Relaxed structures from a DFT study of interstitial C in GeSi (F-43m)

They can include metastable forms and reference structures, such as a clean host or a free molecule. Learned potentials proposed many of the starting structures, and made any amorphous part.

A periodic cell (1 C, 27 Ge and 27 Si atoms, charge +2), relaxed in HSE06 with forces of up to 0.33 eV/Å left:
55
Lattice="-8.3202 0 8.3202 0 8.3202 8.3202 -8.3202 8.3202 0" pbc="T T T"
Ge -2.706 2.718 0.127
Ge -5.519 5.517 0.085
Ge -8.344 8.343 0.117
Ge -5.537 2.752 2.807
Ge -8.313 5.534 2.804
Ge -2.753 5.532 2.819
Ge -5.534 8.308 2.813
Si -9.7 9.677 4.14
Si -4.145 4.138 4.176
Si -6.933 6.928 4.178
Ge -5.54 5.531 5.535
Ge -8.324 8.314 5.544
Ge -11.069 11.065 5.533
Ge -11.043 5.465 5.685
Ge -13.944 8.335 5.676
Ge -5.462 11.034 5.697
Ge -8.304 13.927 5.65
Si -6.932 4.145 6.9
Si -4.152 6.926 6.897
Si -12.427 9.669 6.926
Si -6.974 9.715 6.943
Si -9.657 12.43 6.902
Si -9.711 6.977 6.959
Ge -5.586 2.691 8.243
Ge -2.684 5.561 8.211
Ge -5.503 8.378 8.248
Ge -8.364 5.484 8.283
Ge -11.091 8.312 8.385
Ge -8.319 11.088 8.368
Si -7.07 7.111 9.514
Si -12.327 12.345 9.458
Si -9.719 9.725 9.75
Si -9.653 4.147 9.797
Si -12.46 6.922 9.766
Si -15.224 9.722 9.772
Si -4.162 9.663 9.761
Si -6.928 12.457 9.755
Si -9.732 15.205 9.752
Ge -5.5 5.595 10.329
Ge -8.334 8.338 11.142
Ge -11.113 11.112 11.137
Ge -16.508 11.189 11.202
Ge -11.214 16.504 11.151
C -13.836 13.804 12.214
Si -9.684 6.914 12.51
Si -12.484 9.706 12.508
Si -6.916 9.694 12.509
Si -9.704 12.482 12.502
Si -15.064 12.587 12.748
Si -12.626 15.075 12.71
Ge -11.07 8.329 13.878
Ge -8.343 11.064 13.885
Si -9.693 9.681 15.302
Si -12.42 12.421 15.402
Si -15.255 15.245 15.402

A periodic cell (1 C, 27 Ge and 27 Si atoms, charge +4), relaxed in HSE06 with forces of up to 0.11 eV/Å left:
55
Lattice="-8.3202 0 8.3202 0 8.3202 8.3202 -8.3202 8.3202 0" pbc="T T T"
Ge -2.721 2.728 0.129
Ge -5.529 5.556 0.087
Ge -8.337 8.36 0.12
Ge -5.536 2.769 2.81
Ge -8.31 5.546 2.808
Ge -2.75 5.552 2.825
Ge -5.524 8.332 2.817
Si -9.721 9.652 4.14
Si -4.146 4.13 4.182
Si -6.922 6.915 4.176
Ge -5.533 5.553 5.545
Ge -8.316 8.328 5.538
Ge -11.079 11.073 5.538
Ge -11.056 5.471 5.674
Ge -13.928 8.344 5.662
Ge -5.444 11.092 5.668
Ge -8.333 13.94 5.684
Si -6.92 4.131 6.902
Si -4.148 6.917 6.917
Si -9.71 6.965 6.944
Si -12.43 9.664 6.937
Si -6.977 9.722 6.921
Si -9.668 12.422 6.908
Ge -2.673 5.562 8.215
Ge -5.511 8.395 8.247
Ge -5.58 2.712 8.263
Ge -8.362 5.48 8.276
Ge -11.084 8.328 8.377
Ge -8.311 11.108 8.36
Si -12.255 12.298 9.446
Si -7.086 7.095 9.51
Si -9.689 9.695 9.742
Si -9.714 15.192 9.743
Si -9.665 4.132 9.797
Si -12.454 6.916 9.771
Si -4.168 9.648 9.773
Si -15.224 9.716 9.78
Si -6.926 12.448 9.756
Ge -5.455 5.546 10.294
Ge -11.074 11.096 11.145
Ge -11.207 16.49 11.138
Ge -8.328 8.333 11.159
Ge -16.54 11.17 11.196
C -13.905 13.812 12.15
Si -9.693 6.907 12.532
Si -12.466 9.694 12.518
Si -6.915 9.686 12.514
Si -9.692 12.462 12.514
Si -15.166 12.593 12.748
Si -12.655 15.082 12.691
Ge -11.067 8.34 13.901
Ge -8.329 11.069 13.891
Si -9.691 9.678 15.314
Si -12.428 12.429 15.418
Si -15.261 15.259 15.398

A periodic cell (1 C, 27 Ge and 27 Si atoms, net moment 2 μB), relaxed in HSE06 with forces of up to 0.31 eV/Å left:
55
Lattice="-8.3202 0 8.3202 0 8.3202 8.3202 -8.3202 8.3202 0" pbc="T T T"
Ge -2.764 5.519 2.766
Ge -5.55 8.274 2.771
Ge -8.367 10.958 2.756
Si -4.163 4.158 4.161
Si -6.951 6.913 4.163
Si -9.778 9.646 4.186
Ge -5.214 0.68 5.23
Ge -5.549 5.537 5.548
Ge -8.334 13.761 5.511
Ge -8.367 2.788 5.578
Ge -8.342 8.284 5.553
Ge -2.767 8.271 5.552
Ge -5.55 11.027 5.555
Ge -11.027 11.163 5.566
Si -6.939 4.162 6.939
Si -9.717 6.891 6.934
Si -4.163 6.912 6.95
Si -6.944 9.659 6.945
Si -12.366 9.883 7.041
Si -9.69 12.503 6.971
Ge -8.343 5.504 8.344
Ge -11.099 8.283 8.312
Ge -5.552 8.283 8.342
Ge -8.322 11.06 8.321
Ge -5.508 13.766 8.339
Ge -11.081 13.873 8.349
Ge -5.577 2.793 8.37
Ge -2.752 10.962 8.367
Si -9.716 4.095 9.72
Si -12.487 6.9 9.697
Si -6.931 6.888 9.718
Si -15.259 9.633 9.677
Si -9.705 9.677 9.711
Si -12.458 12.462 9.71
Si -6.972 12.503 9.688
Si -9.72 15.3 9.717
Si -4.183 9.647 9.773
Ge -5.567 11.16 11.024
Ge -8.306 8.28 11.103
Ge -11.099 11.048 11.101
Ge -13.925 13.732 11.068
Ge -8.349 13.873 11.08
Ge -11.257 16.524 11.255
Si -7.032 9.875 12.372
Si -9.693 6.897 12.489
Si -12.479 9.655 12.483
Si -15.299 12.349 12.456
Si -9.707 12.462 12.459
Si -12.667 14.952 12.665
Ge -11.065 13.737 13.926
C -13.902 15.47 13.899
Si -15.138 15.018 15.133
Si -9.675 9.632 15.262
Si -12.452 12.354 15.302
Ge -16.537 16.522 16.539

A periodic cell (1 C, 27 Ge and 27 Si atoms, charge +1, net moment 1 μB), relaxed in DD-RSH-CAM with forces of up to 0.26 eV/Å left:
55
Lattice="-8.3202 0 8.3202 0 8.3202 8.3202 -8.3202 8.3202 0" pbc="T T T"
Ge -5.529 2.824 2.713
Ge -8.352 10.968 2.745
Ge -2.758 5.509 2.758
Ge -5.544 8.277 2.769
Si -4.163 4.171 4.161
Si -6.942 6.918 4.157
Si -9.746 9.642 4.175
Ge -5.546 0.703 5.549
Ge -2.713 2.829 5.527
Ge -5.548 5.544 5.548
Ge -2.765 8.274 5.546
Ge -8.351 13.742 5.49
Ge -8.383 2.823 5.573
Ge -8.332 8.278 5.553
Ge -5.546 11.024 5.551
Si -6.935 4.172 6.935
Si -9.71 6.892 6.931
Si -4.157 6.917 6.942
Si -6.936 9.656 6.937
Si -9.698 12.482 6.977
Si -12.336 9.894 7.081
Ge -8.341 5.507 8.341
Ge -11.092 8.258 8.326
Ge -5.553 8.277 8.332
Ge -8.318 11.043 8.314
Ge -11.079 13.878 8.34
Ge -5.569 2.83 8.385
Ge -2.742 10.968 8.356
Ge -5.49 13.744 8.356
Si -9.708 4.095 9.712
Si -12.488 6.893 9.708
Si -6.929 6.89 9.711
Si -15.241 9.641 9.673
Si -4.173 9.64 9.745
Si -9.71 9.681 9.708
Si -12.441 12.483 9.723
Si -6.979 12.479 9.695
Si -9.707 15.29 9.712
Ge -8.328 8.256 11.088
Ge -11.102 11.044 11.102
Ge -13.927 13.744 11.068
Ge -8.336 13.874 11.082
Ge -11.219 16.547 11.221
Si -7.083 9.885 12.337
Si -9.719 12.477 12.441
Si -9.705 6.89 12.488
Si -12.479 9.655 12.483
Si -15.286 12.347 12.452
Si -12.628 14.966 12.632
Ge -11.061 13.742 13.929
C -13.86 15.452 13.88
Si -15.111 14.967 15.109
Si -9.672 9.637 15.246
Si -12.448 12.348 15.291
Ge -16.518 16.546 16.521

A periodic cell (1 C, 27 Ge and 27 Si atoms), relaxed in DD-RSH-CAM with forces of up to 0.25 eV/Å left:
55
Lattice="-8.3202 0 8.3202 0 8.3202 8.3202 -8.3202 8.3202 0" pbc="T T T"
Ge -5.535 2.813 2.734
Ge -8.346 10.983 2.748
Ge -5.551 8.288 2.764
Si -4.161 4.182 4.152
Si -6.947 6.92 4.152
Si -9.754 9.651 4.163
Ge -2.72 2.838 5.525
Ge -5.55 5.548 5.547
Ge -8.335 8.289 5.547
Ge -2.764 8.284 5.546
Ge -5.548 11.046 5.548
Ge -8.357 13.758 5.513
Ge -5.534 0.611 5.553
Ge -8.367 2.816 5.573
Si -6.942 4.183 6.94
Si -9.72 6.896 6.916
Si -4.155 6.92 6.945
Si -6.937 9.668 6.935
Si -12.355 9.907 7.047
Si -9.703 12.473 6.97
Ge -8.349 5.526 8.341
Ge -11.12 8.264 8.296
Ge -5.553 8.286 8.335
Ge -8.331 11.038 8.324
Ge -2.756 10.981 8.346
Ge -11.081 13.864 8.339
Ge -5.565 2.83 8.37
Ge -5.524 13.751 8.364
Si -9.712 4.1 9.707
Si -12.504 6.898 9.694
Si -6.925 6.892 9.718
Si -15.251 9.65 9.66
Si -9.719 9.651 9.7
Si -12.448 12.471 9.717
Si -6.976 12.457 9.709
Si -9.708 15.284 9.713
Si -4.167 9.645 9.754
Ge -11.081 5.527 11.067
Ge -8.316 8.265 11.102
Ge -11.093 11.038 11.09
Ge -13.899 13.763 11.066
Ge -8.337 13.856 11.081
Ge -11.228 16.528 11.23
Si -7.054 9.867 12.376
Si -15.288 12.379 12.448
Si -9.704 12.455 12.445
Si -9.703 6.892 12.49
Si -12.482 9.667 12.482
Si -12.648 14.961 12.67
Ge -11.049 13.745 13.899
C -13.791 15.396 13.951
Si -15.084 14.961 15.084
Si -9.667 9.644 15.255
Si -12.452 12.382 15.288
Ge -16.512 16.526 16.513

A periodic cell (1 C, 27 Ge and 27 Si atoms, charge -1, net moment 1 μB), relaxed in DD-RSH-CAM with forces of up to 0.37 eV/Å left:
55
Lattice="-8.3202 0 8.3202 0 8.3202 8.3202 -8.3202 8.3202 0" pbc="T T T"
Ge -2.8 2.794 0.011
Ge -5.551 5.543 0.008
Ge -2.796 5.421 2.701
Ge -8.281 5.559 2.754
Si -4.202 4.077 4.107
Si -9.698 9.691 4.142
Si -6.886 6.926 4.166
C -2.954 7.144 5.374
Ge -8.278 2.845 5.544
Ge -5.556 5.461 5.521
Ge -11.087 5.569 5.521
Ge -8.297 8.306 5.529
Ge -11.085 11.077 5.53
Ge -8.286 13.789 5.556
Si -4.001 6.74 6.736
Si -6.934 4.183 6.938
Si -9.696 6.942 6.925
Si -12.477 9.695 6.915
Si -6.884 9.671 6.923
Si -9.666 12.414 6.959
Ge -5.425 8.204 8.168
Ge -5.544 2.763 8.298
Ge -8.3 5.566 8.319
Ge -11.083 8.319 8.318
Ge -8.295 11.002 8.338
Ge -11.061 13.831 8.305
Si -4.176 9.654 9.646
Si -12.516 12.55 9.645
Si -9.674 4.136 9.657
Si -12.448 6.917 9.705
Si -6.947 7.021 9.68
Si -15.215 9.681 9.704
Si -6.927 12.446 9.698
Si -9.695 15.244 9.678
Si -9.716 9.688 9.757
Ge -5.575 5.588 11.044
Ge -11.109 11.222 10.983
Ge -13.8 8.311 11.116
Ge -2.766 8.307 11.062
Ge -5.587 10.982 11.065
Ge -16.627 11.064 11.068
Ge -8.505 8.205 11.24
Si -12.542 9.947 12.349
Si -15.247 12.494 12.427
Si -7.02 9.663 12.473
Si -9.697 12.514 12.452
Si -12.493 15.265 12.453
Si -9.934 6.644 12.647
Ge -10.772 8.971 13.508
Ge -5.565 8.317 13.847
Ge -13.907 11.15 13.865
Si -12.476 12.512 15.238
Si -15.256 15.236 15.232
Si -9.613 9.869 15.317
Ge -8.312 8.313 16.614

A periodic cell (1 C, 27 Ge and 27 Si atoms, charge -2), relaxed in DD-RSH-CAM with forces of up to 0.22 eV/Å left:
55
Lattice="-8.3202 0 8.3202 0 8.3202 8.3202 -8.3202 8.3202 0" pbc="T T T"
Ge -0.028 2.756 2.783
C -2.81 4.489 2.778
Ge -8.3 5.565 2.786
Ge -3.282 6.266 3.314
Si -3.97 3.854 3.944
Si -6.834 6.93 4.138
Si -9.656 9.644 4.201
Ge -5.315 5.45 5.295
Ge -8.291 2.839 5.595
Ge -11.101 5.549 5.567
Ge -8.271 8.215 5.561
Ge -11.075 10.998 5.589
Ge -5.57 11.136 5.568
Si -4.14 6.921 6.805
Si -6.959 4.349 6.927
Si -6.936 9.691 6.927
Si -9.727 12.491 6.906
Si -9.694 6.906 6.981
Si -12.53 9.725 6.961
Ge -5.569 8.202 8.248
Ge -8.331 0.018 8.322
Ge -5.61 2.85 8.268
Ge -2.792 5.568 8.286
Ge -11.074 8.37 8.279
Ge -8.308 11.12 8.298
Ge -2.793 11.059 8.339
Ge -13.828 5.587 8.39
Ge -8.495 5.426 8.473
Si -4.212 9.625 9.643
Si -6.995 6.9 9.673
Si -12.536 7.163 9.689
Si -15.295 9.803 9.67
Si -9.712 9.764 9.697
Si -12.504 12.509 9.678
Si -6.916 12.484 9.726
Si -9.711 15.255 9.703
Si -9.926 4.043 9.907
Ge -8.282 8.375 11.05
Ge -13.949 8.467 11.049
Ge -5.577 5.552 11.088
Ge -2.78 8.32 11.096
Ge -5.6 10.975 11.061
Ge -11.111 11.14 11.094
Si -9.654 7.167 12.534
Si -6.976 9.714 12.516
Si -12.5 9.765 12.487
Si -15.299 12.497 12.474
Si -9.696 12.505 12.49
Si -12.493 15.255 12.483
Ge -8.372 5.587 13.834
Ge -11.059 8.455 13.922
Ge -13.888 16.63 13.88
Si -9.688 9.79 15.279
Si -12.479 12.497 15.3
Si -15.267 15.243 15.278

A periodic cell (1 C, 27 Ge and 27 Si atoms, charge +2), relaxed in DD-RSH-CAM with forces of up to 0.22 eV/Å left:
55
Lattice="-8.3202 0 8.3202 0 8.3202 8.3202 -8.3202 8.3202 0" pbc="T T T"
Ge -2.704 2.718 0.13
Ge -5.519 5.515 0.082
Ge -8.344 8.344 0.121
Ge -5.537 2.751 2.807
Ge -8.312 5.536 2.803
Ge -2.754 5.532 2.819
Ge -5.535 8.308 2.812
Si -9.701 9.676 4.131
Si -4.145 4.137 4.176
Si -6.933 6.928 4.179
Ge -5.54 5.53 5.535
Ge -8.327 8.316 5.541
Ge -11.068 11.063 5.53
Ge -8.301 13.925 5.647
Ge -11.041 5.468 5.683
Ge -13.942 8.334 5.675
Ge -5.463 11.031 5.698
Si -6.934 4.144 6.901
Si -4.152 6.927 6.897
Si -12.426 9.667 6.925
Si -6.979 9.714 6.944
Si -9.654 12.429 6.899
Si -9.712 6.98 6.959
Ge -5.586 2.69 8.241
Ge -2.681 5.561 8.207
Ge -5.503 8.38 8.246
Ge -8.366 5.486 8.284
Ge -11.09 8.314 8.388
Ge -8.323 11.088 8.37
Si -7.069 7.113 9.514
Si -12.327 12.345 9.455
Si -9.649 4.146 9.8
Si -12.461 6.92 9.765
Si -15.225 9.726 9.775
Si -9.722 9.728 9.756
Si -4.16 9.661 9.762
Si -6.927 12.456 9.754
Si -9.736 15.207 9.754
Ge -5.5 5.595 10.33
Ge -8.334 8.338 11.143
Ge -11.118 11.117 11.141
Ge -16.503 11.193 11.209
Ge -11.22 16.5 11.155
C -13.833 13.8 12.216
Si -9.684 6.913 12.51
Si -12.487 9.706 12.507
Si -6.915 9.693 12.51
Si -9.703 12.484 12.501
Si -15.06 12.585 12.748
Si -12.628 15.072 12.711
Ge -11.07 8.33 13.876
Ge -8.344 11.064 13.883
Si -9.692 9.68 15.302
Si -12.416 12.419 15.4
Si -15.256 15.247 15.403

A periodic cell (1 C, 27 Ge and 27 Si atoms, charge +4), relaxed in DD-RSH-CAM with forces of up to 0.12 eV/Å left:
55
Lattice="-8.3202 0 8.3202 0 8.3202 8.3202 -8.3202 8.3202 0" pbc="T T T"
Ge -2.719 2.73 0.136
Ge -5.525 5.555 0.087
Ge -8.335 8.36 0.121
Ge -5.535 2.769 2.807
Ge -8.308 5.546 2.807
Ge -2.749 5.548 2.823
Ge -5.525 8.336 2.818
Si -9.728 9.644 4.132
Si -4.147 4.132 4.181
Si -6.923 6.918 4.175
Ge -5.534 5.554 5.545
Ge -8.317 8.33 5.535
Ge -11.079 11.071 5.532
Ge -11.055 5.474 5.672
Ge -13.928 8.343 5.658
Ge -5.443 11.095 5.668
Ge -8.331 13.943 5.682
Si -6.92 4.131 6.902
Si -4.149 6.92 6.916
Si -9.71 6.97 6.944
Si -12.427 9.662 6.934
Si -6.978 9.724 6.921
Si -9.668 12.42 6.902
Ge -2.675 5.562 8.211
Ge -5.514 8.392 8.249
Ge -5.579 2.71 8.261
Ge -8.363 5.48 8.276
Ge -11.083 8.329 8.38
Ge -8.313 11.11 8.36
Si -12.256 12.296 9.448
Si -7.09 7.094 9.518
Si -9.687 9.696 9.745
Si -9.715 15.191 9.739
Si -9.659 4.131 9.8
Si -12.454 6.919 9.774
Si -4.169 9.645 9.771
Si -15.224 9.721 9.781
Si -6.925 12.449 9.755
Ge -5.452 5.549 10.294
Ge -11.075 11.097 11.148
Ge -11.213 16.48 11.131
Ge -8.329 8.335 11.167
Ge -16.54 11.167 11.202
C -13.904 13.807 12.156
Si -9.695 6.906 12.532
Si -12.465 9.696 12.521
Si -6.914 9.691 12.515
Si -9.691 12.463 12.515
Si -15.166 12.593 12.742
Si -12.661 15.074 12.686
Ge -11.064 8.342 13.902
Ge -8.331 11.068 13.893
Si -9.692 9.681 15.319
Si -12.423 12.428 15.421
Si -15.257 15.26 15.398

A periodic cell (1 C, 27 Ge and 27 Si atoms, net moment 2 μB), relaxed in DD-RSH-CAM with forces of up to 0.25 eV/Å left:
55
Lattice="-8.3202 0 8.3202 0 8.3202 8.3202 -8.3202 8.3202 0" pbc="T T T"
Ge -2.764 5.518 2.766
Ge -5.551 8.274 2.771
Ge -8.369 10.954 2.755
Si -4.163 4.157 4.16
Si -6.951 6.913 4.162
Si -9.781 9.644 4.185
Ge -5.21 0.678 5.226
Ge -5.548 5.537 5.547
Ge -8.334 13.761 5.508
Ge -8.368 2.788 5.58
Ge -8.342 8.285 5.551
Ge -2.767 8.272 5.553
Ge -5.549 11.029 5.555
Ge -11.025 11.164 5.566
Si -6.939 4.163 6.939
Si -9.715 6.892 6.934
Si -4.163 6.912 6.95
Si -6.943 9.66 6.944
Si -12.365 9.883 7.044
Si -9.689 12.507 6.974
Ge -8.344 5.504 8.344
Ge -11.1 8.281 8.312
Ge -5.55 8.284 8.342
Ge -8.322 11.059 8.321
Ge -5.506 13.767 8.338
Ge -5.579 2.793 8.372
Ge -2.75 10.957 8.369
Ge -11.079 13.878 8.352
Si -9.716 4.095 9.72
Si -12.487 6.901 9.699
Si -6.931 6.889 9.716
Si -15.26 9.631 9.675
Si -9.704 9.676 9.71
Si -12.455 12.463 9.709
Si -6.976 12.507 9.687
Si -9.722 15.312 9.719
Si -4.182 9.646 9.776
Ge -5.567 11.161 11.022
Ge -8.306 8.278 11.103
Ge -11.099 11.046 11.101
Ge -13.927 13.731 11.066
Ge -8.352 13.879 11.077
Ge -11.264 16.521 11.262
Si -7.035 9.874 12.372
Si -9.695 6.898 12.49
Si -12.48 9.656 12.484
Si -15.301 12.346 12.453
Si -9.706 12.463 12.456
Si -12.667 14.948 12.665
Ge -11.063 13.735 13.928
C -13.901 15.468 13.897
Si -15.136 15.02 15.131
Si -9.673 9.629 15.264
Si -12.45 12.351 15.305
Ge -16.534 16.517 16.536

A periodic cell (27 Ge and 27 Si atoms), relaxed in DD-RSH-CAM:
54
Lattice="-8.3202 0 8.3202 0 8.3202 8.3202 -8.3202 8.3202 0" pbc="T T T"
Si -4.157 4.162 4.148
Si -9.707 9.709 4.143
Si -6.936 6.941 4.151
Ge -2.771 2.767 5.534
Ge -5.546 5.546 5.533
Ge -0.001 5.539 5.537
Ge -8.324 8.322 5.536
Si -6.933 4.166 6.919
Si -9.707 6.937 6.923
Si -4.161 6.94 6.921
Si -12.479 9.712 6.925
Si -6.932 9.711 6.921
Si -9.71 12.482 6.924
Ge -5.553 2.768 8.308
Ge -8.325 5.538 8.309
Ge -2.773 5.547 8.307
Ge -11.091 8.319 8.31
Ge -5.547 8.32 8.311
Ge -8.32 11.09 8.309
Si -9.707 4.164 9.704
Si -12.48 6.939 9.697
Si -6.936 6.933 9.696
Si -15.253 9.71 9.702
Si -9.708 9.713 9.698
Si -4.16 9.712 9.699
Si -12.481 12.48 9.695
Si -6.934 12.483 9.698
Si -9.705 15.256 9.697
Ge -8.318 2.772 11.086
Ge -11.093 5.548 11.085
Ge -5.544 5.543 11.08
Ge -13.866 8.318 11.085
Ge -8.32 8.318 11.08
Ge -2.776 8.314 11.083
Ge -11.094 11.091 11.085
Ge -5.55 11.088 11.087
Ge -8.32 13.864 11.087
Si -9.703 6.938 12.471
Si -12.481 9.711 12.471
Si -6.937 9.708 12.474
Si -15.251 12.488 12.467
Si -9.708 12.483 12.472
Si -12.482 15.255 12.471
Ge -11.093 8.318 13.854
Ge -5.544 8.319 13.858
Ge -13.867 11.092 13.855
Ge -8.321 11.091 13.858
Ge -11.094 13.864 13.858
Si -9.705 9.707 15.241
Si -12.479 12.481 15.243
Si -15.254 15.257 15.24
Ge -8.32 8.32 16.634
Ge -11.087 11.088 16.633
Ge -13.867 13.865 16.631

A periodic cell (1 C, 27 Ge and 27 Si atoms, charge -1, atomic moments summing to 0.5 μB), relaxed in r2SCAN with forces of up to 0.30 eV/Å left:
55
Lattice="-8.3202 0 8.3202 0 8.3202 8.3202 -8.3202 8.3202 0" pbc="T T T"
Ge -5.547 2.845 2.723
Ge -8.338 11.001 2.749
Si -4.136 4.194 4.145
Si -6.925 6.939 4.149
Si -9.757 9.684 4.17
Ge -5.188 0.655 5.23
Ge -5.523 5.567 5.541
Ge -8.317 8.317 5.536
Ge -8.332 2.795 5.571
Ge -2.668 2.901 5.556
Si -6.92 4.19 6.931
Si -9.707 6.918 6.904
Si -4.134 6.943 6.945
Si -6.914 9.691 6.932
Si -12.344 9.942 6.991
Si -9.652 12.545 6.96
Ge -8.33 5.546 8.326
Ge -11.113 8.314 8.261
Ge -5.529 8.313 8.34
Ge -8.303 11.083 8.312
Ge -5.521 13.783 8.338
Ge -11.049 13.902 8.344
Ge -5.539 2.829 8.354
Ge -2.741 10.992 8.354
Si -9.697 4.126 9.704
Si -12.485 6.926 9.665
Si -6.912 6.912 9.715
Si -15.239 9.673 9.656
Si -9.702 9.686 9.674
Si -12.436 12.495 9.703
Si -6.945 12.498 9.701
Si -9.68 15.331 9.711
Si -4.148 9.666 9.78
Ge -11.071 5.562 11.058
Ge -13.851 8.309 11.073
Ge -8.29 8.318 11.089
Ge -11.071 11.069 11.081
Ge -13.875 13.79 11.072
Ge -8.319 13.884 11.071
Ge -11.234 16.527 11.265
Si -6.992 9.869 12.392
Si -15.279 12.408 12.442
Si -9.658 12.457 12.448
Si -9.671 6.923 12.471
Si -12.46 9.69 12.473
Si -12.645 14.976 12.712
Ge -16.621 13.825 13.838
Ge -11.06 8.305 13.859
Ge -13.848 11.076 13.862
Ge -11.019 13.748 13.886
C -13.7 15.465 14.051
Si -15.06 15.056 15.1
Si -9.646 9.653 15.267
Si -12.427 12.404 15.293
Ge -16.491 16.53 16.52
